crystal	symmetry	case	method	remark	result	measured
orthorhombic Ti3Mo intermetallic	No. 71	-	EAM (force field)	-	atomic volume 17.1 Å³ per atom	-
monoclinic gallium sulfide Ga2S3	No. 8	uniaxially strained by +1.6% along [001]	GLLB-SC	-	electron effective mass 0.38 mₑ	-
rhombohedral Sb2Se2Te	No. 166	uniaxially strained by +1% along [0001]	HSE06+D3	-	calculated band gap 0.88 eV	-
bilayer nickelate La3Ni2O6	-	4 GPa	DFT-r2SCAN	-	a-axis length 3.904 Å; c lattice constant 19.28 Å; crystal density 7.120 g cm⁻³; mean nearest-neighbour distance 2.145 Å; shortest Ni nearest-neighbour distance 1.952 Å; distance from nickel to the furthest atom in its first coordination sphere 1.952 Å	La3Ni2O6 (I4/mmm) at ambient pressure: a = 3.969, c = 19.315 Å (298 K, diffraction)
monoclinic gold ruthenium nickel silicide AuRuNiSi3	No. 6	-	DFT-HSE06	-	calculated band gap 0.00 eV	-
tetragonal magnesium zinc oxide MgZnO2	No. 122	(001) biaxial strain, ε = +1.5%	DFT-PBEsol	-	electron effective mass 0.27 mₑ	-
tetragonal Nb2Cu intermetallic	No. 140	-	DFT-PBEsol	-	atomic volume 15.6 Å³ per atom	-
CaNbB4	P6/mmm	-	DFT-PBEsol	-	bulk modulus K 195 GPa	-
monoclinic CH7N7O4	No. 7	-3% equibiaxial strain in (001), other strain components zero	r2SCAN+D3(BJ)	doubtful	hole effective mass mh* harmonically averaged over directions 3.994 mₑ	-
β-Al2TiO5	Cmcm	-	DFT (LDA)	-	calculated band gap 2.91 eV	-
monoclinic AuGaSTe	No. 9	-	PET-MAD-S 1.6 (machine-learned potential)	-	atomic volume 26.1 Å³ per atom	-
MnCoFe2	P4/mmm	-	DFT (LDA)	-	near-Fermi-level density of states (DOS, window half-width ≈ 0.2 eV) 1.334 states/eV per atom; average vF 2.222 10⁵ m/s; degree of spin polarisation around EF -1.84 %; maximum atom-resolved spin moment 2.017 μ_B; E_MAE (easy axis > 0) 0.039 meV per atom; uniaxial magnetocrystalline anisotropy constant Ku (positive for easy axis) 0.607 MJ/m³	-
cubic platinum germanide Pt7Ge	No. 225	-	PET-OMat-S (machine-learned potential)	-	longitudinal wave velocity of the polycrystalline aggregate 3.714 km/s; isotropic aggregate VS 1.333 km/s; ΘD (elastic) 180.5 K	-
tetragonal ytterbium iron germanide YbFe2Ge2	No. 139	ferromagnetic	DFT-HSE06	-	E_f -0.30 eV atom⁻¹	-
orthorhombic platinum silicide Pt5Si3	No. 55	-	PET-OMAD-S (machine-learned potential)	without LO-TO splitting	highest Γ-point phonon frequency 449 1/cm	-
monoclinic rubidium zinc iodide RbZn2I5	No. 5	-	SevenNet-l3i5 (machine-learned potential)	-	frequency of the lowest Γ-point optical mode (negative values denote imaginary frequencies) 17.20 1/cm	-
hexagonal nickel tin antimonide Ni2SnSb	No. 187	-	DFT-HSE06	-	near-Fermi-level density of states (DOS, window half-width ≈ 0.2 eV) 0.342 states/eV per atom; average vF 9.541 10⁵ m/s	-
monoclinic hafnium manganese oxide HfMnO4	No. 14	-	r2SCANh	-	calculated band gap 2.09 eV	-
CoNi	Pm-3m	-	DFT-PBEsol	-	near-Fermi-level density of states (DOS, window half-width ≈ 0.2 eV) 1.786 states/eV per atom; average vF 2.193 10⁵ m/s; degree of spin polarisation around EF -79.67 %; maximum atom-resolved spin moment 1.656 μ_B; ΔE relative to P4/mmm 165.9 meV per atom	CoNi (alloy, Fm-3m): ordered moment = 1.8 μB (for Co, neutron diffuse scattering)
monoclinic Br4GeMn	No. 12	-	r2SCANh	-	maximum atom-resolved spin moment 4.647 μ_B	-
orthorhombic Sc2SeTe2	No. 71	-	DFT-PBEsol	without LO-TO splitting	highest Γ-point phonon frequency 259 1/cm	-
cubic C6CoCs2N6Na	No. 225	-	DFT-HSE06	-	calculated minimum direct band gap 6.868 eV; hole effective mass mh* harmonically averaged over directions 4.864 mₑ	-
Y2O2Te	I4/mmm	-1% biaxial strain in the (110) plane	DFT-PBEsol	-	frequency of the lowest Γ-point optical mode (negative values denote imaginary frequencies) 72.95 1/cm; one-third of the trace of the high-frequency dielectric tensor 7.240; polarization-averaged long-wavelength refractive index 2.691	-
TlCaF3	Pm-3m	-	MS1	-	calculated band gap 4.77 eV	-
rhombohedral cadmium lead fluoride CdPbF6	No. 148	-	r2SCAN+D3(BJ)	-	E_f -2.16 eV atom⁻¹	-
cubic UIn3 intermetallic	No. 221	-	rVV10	not the ground state	bulk modulus K 63 GPa	-
zincblende SiSn	-	-	MACE-MPA-0 (machine-learned potential)	-	ΔE relative to P3m1 2.86 meV per atom	-
chalcopyrite CdSnP2	I-42d	-3% biaxial strain in the (001) plane	DFT-HSE06	-	calculated band gap 1.29 eV	unstrained CdSnP2 (chalcopyrite, I-42d): band gap = 1.17 eV
cubic potassium ytterbium bromide KYbBr3	No. 221	-	ωB97X	4f levels left out	calculated minimum direct band gap 9.638 eV	-
orthorhombic magnesium manganese oxide Mg3MnO4	No. 65	-	MACE-MPA-0 (machine-learned potential)	not the ground state; without LO-TO splitting	highest Γ-point phonon frequency 525 1/cm	-
Ba6Ni5O15	R32	-	DFT-PBEsol	-	net magnetization 0.08 μ_B/atom	-
orthorhombic Ge3OTi4	No. 65	-	MACE-MPA-0 (machine-learned potential)	doubtful: it relaxed to a cell whose proportions differ from the given one's by over 8%; without LO-TO splitting	highest Γ-point phonon frequency 485 1/cm	-